First-principles data

In the lab, InGaP2 (phase not stated) shows a band gap of 1.83 eV (p-type layer in tandem cell). CuAu-ordered InGaP₂ (P-4m2, No. 115) was studied in DFT (r2SCAN), where its calculated band gap equals 1.4 eV.
Within HSE06@PBE, Hf3GeO8 (P-4m2) is found to have a calculated band gap of 2.5 eV.
Within LAK, Nb₂CO (P-6m2, No. 187) (+4.5% shear strain between [11-20] and [1-100]) is found to have a calculated band gap of 0.0 eV.
K₆NBr₃ (Fm-3m, No. 225) was studied in r²SCANh, where its calculated band gap equals 0.5 eV.
Within hybrid DFT (HSE06), MnCl2 (Fm-3m) (remark: not the ground state) is found to have a calculated band gap of 4.0 eV.
In experiments on LaAlO3 (R-3c), the band gap is 5.6 eV (single crystal, optical measurement). Within hybrid DFT (HSE06), LaAlO3 (P3m1) is found to have a calculated band gap of 3.5 eV.
Within PBE0@PBE, sulphur dioxide (P4₁2₁2, No. 92) is found to have a calculated band gap of 5.0 eV.
Within DFT (PBEsol), Pb₂HfSnO₆ (Pmm2, No. 25) is found to have a calculated band gap of 2.7 eV.
BaCaTi₂O₆ (I-42m, No. 121) (+2.4% biaxial strain in the (100) plane) was studied in WC, where its calculated band gap equals 1.9 eV.
orthorhombic silicon disulfide (Ibam, No. 72) (at 8 GPa) was studied in hybrid DFT (HSE06), where its calculated band gap equals 3.0 eV.
When GaFeO3 (rhombohedral, R3c) is measured, the band gap is 2.26 eV (film, nanostructure, UV-vis absorption). Within SCAN, LiNbO3-type GaFeO3 (R3c) (remark: not the ground state) is found to have a calculated band gap of 1.1 eV.
Within PBE+D3, Sn₂SiGeO₈ (Pmmm, No. 47) (+2% biaxial strain in the (001) plane, other dimensions held) is found to have a calculated band gap of 0.5 eV.
Within hybrid DFT (HSE06), ZrSn₂GeSi₂N₈ (Pm, No. 6) is found to have a calculated band gap of 2.6 eV.
Within DFT (PBE), Eu₄HgSnS₆ (P-3m1, No. 164) is found to have a calculated band gap of 0.0 eV.
Within hybrid DFT (HSE06), a 2D sheet of gallium(II) selenide (on the lattice of GaTe) is found to have a calculated band gap of 1.1 eV.
Experimentally, SiC (F-43m) has a band gap of 2.2 eV (3C, 298 K). Within GW (G₀W₀@PBE), 3C-silicon carbide (F-43m, No. 216) is found to have a calculated band gap of 2.1 eV.
BaPbZr2O6 (P4/mmm) was studied in revPBE, where its calculated band gap equals 3.3 eV.
ScBiO3 (Cc) (-2.4% biaxial strain in the (100) plane) was studied in DFT (PBE), where its calculated band gap equals 2.5 eV.
Ge₃SiO₈ (P2/m, No. 10) (-1% biaxial strain in the (100) plane) was studied in HSE06@PBE, where its calculated band gap equals 4.4 eV.
Mg₄HfN₄ (P-43m, No. 215) was studied in GW (G₀W₀@PBE), where its calculated band gap equals 3.2 eV.
Within DFT (LDA), Ba3CdSb2O9 (P-3m1) is found to have a calculated band gap of 0.0 eV.
Ge₅Si₃ (R3m, No. 160) (+2.25% uniaxial strain along [0001], other dimensions held) was studied in B3PW91, where its calculated band gap equals 1.4 eV.
FeNbSe₄ (Cm, No. 8) was studied in DFT (LDA), where its calculated band gap equals 0.0 eV.
Experimentally, CaMg2N2 (P-3m1) has a band gap of 3.25 eV (powder, optical reflectance). Within HSE06@PBE, calcium magnesium nitride (P-3m1, No. 164) is found to have a calculated band gap of 3.3 eV.